Computed values

compound & space group & method & remark & ω$_{max}$(Γ) [cm-1] & lab value \\
\hline
GaInAsSb & R3m & SevenNet-0 (machine-learned potential) & without LO-TO splitting & 194 & - \\
ZnTe & P6$_4$22, No. 181 & MACE-MPA-0 (machine-learned potential) & without LO-TO splitting & 178 & ZnTe (zinc blende, F-43m): highest zone-centre phonon = 177 cm⁻¹ (single crystal, 300 K, off-resonance Raman) \\